Simulation summary

rVV10 run on trigonal Hf₂Te₆Ti (space group P3̄m1, No. 164), +2% biaxial strain in the (0001) plane, other dimensions held finished: density of states within about 0.2 eV of the Fermi level = 0.393 states/eV per atom, mean in-plane stress, positive in tension = 1.788 GPa
PBEsol run on tetragonal Ca₂GePSn₂ (space group P4mm, No. 99) finished: density of states within about 0.2 eV of the Fermi level = 0.409 states/eV per atom, shear modulus (Hill average) = 23.64 GPa, Young's modulus (Hill average) = 59.95 GPa, elastic constant C11 = 71.89 GPa, elastic constant C12 = 44.55 GPa, elastic constant C13 = 15.90 GPa
BLYP run on MoAu (space group Cmme), on the lattice of NbAu (remark: doubtful) finished: density of states within about 0.2 eV of the Fermi level = 1.013 states/eV per atom
PBEsol run on tetragonal Co₂P₂Y (space group I4/mmm, No. 139), -2.4% biaxial strain in the (100) plane, other dimensions held finished: density of states within about 0.2 eV of the Fermi level = 0.493 states/eV per atom, spin polarisation near the Fermi level = 2.76 %, largest spin moment on one atom = 0.538 μB, energy relative to the unstrained cell = 21.08 meV/atom, mean in-plane stress, positive in tension = -11.25 GPa
r2SCAN run on tetragonal BaSr₂Zn (space group P4mm, No. 99) finished: density of states within about 0.2 eV of the Fermi level = 1.040 states/eV per atom, Drude plasma energy (mean over directions) = 2.922 eV, Drude plasma energy (in the basal plane) = 2.816 eV, Drude plasma energy (along c) = 3.123 eV, resistivity times mean free path, ρλ (mean over directions) = 23.56 10⁻¹⁶ Ω m², resistivity times mean free path, ρλ (in the basal plane) = 23.38 10⁻¹⁶ Ω m²
vdW-DF3-opt2 run on tetragonal AlHfSe (space group P4/nmm, No. 129), on the lattice of HfGaSe finished: density of states within about 0.2 eV of the Fermi level = 0.454 states/eV per atom
r2SCAN+SOC run on tetragonal Cu₄Li₂Pt (space group I4/mmm, No. 139) finished: density of states within about 0.2 eV of the Fermi level = 0.262 states/eV per atom
OFR2 run on cubic AlCoHfRu (space group F4̄3m, No. 216) finished: density of states within about 0.2 eV of the Fermi level = 0.077 states/eV per atom
MS-PBEl run on Ta5V (space group Cmmm), +2.25% biaxial strain in the (010) plane, other dimensions held finished: density of states within about 0.2 eV of the Fermi level = 1.520 states/eV per atom
HSE06 run on RuPt3 (space group P4/mmm) finished: density of states within about 0.2 eV of the Fermi level = 0.735 states/eV per atom
LDA run on CaLaPd2As2 (space group P-3m1), +2.4% uniaxial strain along [11-20] finished: density of states within about 0.2 eV of the Fermi level = 0.354 states/eV per atom
optB88-vdW run on tetragonal Al₃CuLa (space group I4mm, No. 107) finished: density of states within about 0.2 eV of the Fermi level = 0.294 states/eV per atom
SCAN run on A15 Cr₃Pt finished: density of states within about 0.2 eV of the Fermi level = 1.401 states/eV per atom
SOGGA run on perovskite strontium ferrate(IV), +3% biaxial strain in the (110) plane finished: density of states within about 0.2 eV of the Fermi level = 0.228 states/eV per atom, spin polarisation near the Fermi level = -27.19 %, largest spin moment on one atom = 2.818 μB, energy relative to the unstrained cell = 19.96 meV/atom, mean in-plane stress, positive in tension = 9.595 GPa; vs experiment: unstrained SrFeO3 (cubic perovskite, Pm-3m): ordered moment 2.96 μB (single crystal, for Fe, 2 K, single-crystal neutron diffraction)
PBEsol run on rhombohedral BGa₂InSb₄ (space group R3m, No. 160) finished: density of states within about 0.2 eV of the Fermi level = 0.083 states/eV per atom, shear modulus (Hill average) = 29.22 GPa, Young's modulus (Hill average) = 74.47 GPa, elastic constant C11 = 91.97 GPa, elastic constant C12 = 34.96 GPa, elastic constant C13 = 30.58 GPa
r2SCAN run on orthorhombic AuMo₂Pt (space group Cmmm, No. 65), on the lattice of Nb2PtAu finished: density of states within about 0.2 eV of the Fermi level = 0.985 states/eV per atom, mean Fermi velocity = 3.527 10⁵ m/s, Drude plasma energy (mean over directions) = 5.648 eV, resistivity times mean free path, ρλ (mean over directions) = 7.768 10⁻¹⁶ Ω m²